Computed values

* Cs4Rb2O [P21/m], (001) surface: DFT-r2SCAN work function 1.60 eV
* monoclinic PdTe5 [No. 10]: DFT-r2SCAN B0 34 GPa
* cubic Ca3SnTe4 [No. 221]: r²SCAN+rVV10 ρ 4.87 g cm⁻³, cohesive energy Ec 4.03 eV atom⁻¹
* tetragonal Hf2Si [No. 140]: optB86b-vdW ρ 11.57 g cm⁻³, formation energy with respect to competing phases -65 meV/atom, D(EF) 0.43 per eV per atom [experimental value: density 11.7 g/cm³ (C16, X-ray density)]
* triclinic Cu5O2(PO4)2 [No. 2], temperature: 300: Boltzmann equation in r²SCAN+U (remark: without scattering by spins) directionally averaged κL at 300 K (BTE, r2SCAN+U) 1.53 W/mK, r2SCAN+U BTE phonon thermal conductivity κph in the direction of poorest heat conduction at 300 K 0.97 W/mK, κ_lat anisotropy ratio (max/min) at 300 K from BTE calculations using r2SCAN with a Hubbard U correction 2.13
* rhombohedral ZnGaPS [No. 160]: the Bethe-Salpeter equation for an X-ray absorption spectrum (on r²SCAN's bands) BSE absorption cross-section at the first P K-edge peak 0.31 Mb
* tetragonal SrNi4Cu8 [No. 139]: DFT-r2SCAN B0 129 GPa
* PaAs2 [P4/nmm]: rev-vdW-DF2 cell volume per atom 21.7 Å³/atom [experimental value: volume 21.33 Å³/atom (diffraction)]
* hexagonal GaHf3N2 [No. 194]: Ziman's formula (on r²SCAN's electron-phonon coupling, with PBEsol's spin-orbit correction) temperature coefficient of the phonon-limited resistivity at 300 K 0.397 % per K
* tetragonal HfTe4 [No. 124]: Boltzmann equation in the hybrid HSE06 relative coherence contribution to the lattice thermal conductivity at 300 K (BTE, HSE06) 1.95 %, HSE06-BTE average phonon linewidth normalized by frequency at 300 K 1.14 %
* cubic Ni2GeO4 [No. 227]: r²SCAN+U total magnetic moment per atom 0.00 Bohr magnetons per atom
* Heusler Co2MnGa [Fm-3m]: r²SCAN, at 300 K with vibrations equilibrium volume at 300 K (r2SCAN + phonons) 11.60 Å³/atom
* orthorhombic WSn2 [No. 70]: DFT-r2SCAN cell volume per atom 20.9 Å³/atom
* tetragonal AgMg2GaS4 [No. 121]: derived from AMSET without the carriers' screening of phonons (r²SCAN's bands fitted to HSE06's, with spin-orbit coupling), and from the phonons' Boltzmann equation (r²SCAN) maximum p-type thermoelectric figure of merit at 600 K (κL scaled from 300 K) 0.19
* NaGdTiO4 [Pbcm]: HSE06, on the structure from r²SCAN+U, of the electrons alone, at long wavelengths birefringence magnitude 0.086, refr. index 1.968
* Ni3PtGa4 [R3]: DFT-r2SCAN rms group velocity of electrons at the Fermi energy 4.06 10⁵ m/s, a-axis plasma energy ħω_p 3.08 eV, ħω_p,b 3.08 eV, c-axis plasma energy ħω_p 3.14 eV
* triclinic W2Al3Ge [No. 1]: DFT-r2SCAN rms group velocity of electrons at the Fermi energy 4.04 10⁵ m/s, a-axis plasma energy ħω_p 2.31 eV, ħω_p,b 2.33 eV, c-axis plasma energy ħω_p 2.69 eV
* monoclinic Ba2Ti6O11N2 [No. 8], gap: own, wavelength: 589, thickness: 500: DFT-r2SCAN calculated absorption onset offset E_onset − Eg 0.04 eV, real refractive index (589 nm) 2.50, optical anisotropy Δn (589 nm) 0.298
* Hf2AlC MAX phase: DFT-r2SCAN electron-phonon resistivity at 300 K 15.7 μΩ cm
* La4Zn2O [I4/mmm]: phonons alone in r²SCAN, at 300 K electron λ_mfp (300 K, r2SCAN) 6.8 nm
* Fe5Ga2Si [R-3m], j: 0.3, double counting: fixed, bands: r2scan, kelvin: 600: r²SCAN+DMFT at 600 K with J = 0.3 eV and a fixed double counting, paramagnetic, with an assumed rate for phonons (remark: with mostly assumed scattering) DMFT resistivity in the paramagnetic state at 600 K 212 μΩ cm
* rhombohedral Bi2SeS2 [No. 166]: r²SCAN+rVV10 calculated energy band gap 1.06 eV
* Be2SnSiAs4 [I-4]: DFT-HSE06 calculated min. direct gap 1.69 eV
* rhombohedral Y4Sb3 [No. 166]: DFT (LDA) calculated energy band gap 0.00 eV